r2SCAN meta-GGA gives rocksalt InAs (Fm-3m) a Hill-averaged Poisson ratio of 0.302, a polycrystalline P-wave velocity of 4.111 km s⁻¹, a polycrystalline shear wave velocity of 2.191 km s⁻¹ and an elastic Debye temperature θD of 256.3 K. Experiment gives InAs (F-43m) a Poisson's ratio of 0.3, a longitudinal speed of sound of 4.2 km/s and a transverse speed of sound of 2.35 km/s. Experiment gives InAs (zincblende, F-43m) a Debye temperature of 251 K (calorimetric, low-temperature limit).

PET-OMAD-S (machine-learned potential) gives ordered GaP0.5Sb0.25As0.25 (Pm) (superlattice period 2 + 2) an elastic Debye temperature θD of 321.4 K.

MACE-MPA-0 (machine-learned potential) predicts that B11 AuTi has an average volume per atom of 17 Å3/atom. Measurements on AuTi (Pm-3m) find a volume of 17.23 Å³/atom (diffraction).

r2SCAN meta-GGA predicts that Bi2Hf (P4/nmm) has a crystal density of 12.20 g/cm³, a ⟨dNN⟩ of 3.077 Å, an a of 4.306 Å, a lattice parameter c of 8.756 Å and an average distance between Bi and its 5 nearest neighbours of 3.124 Å.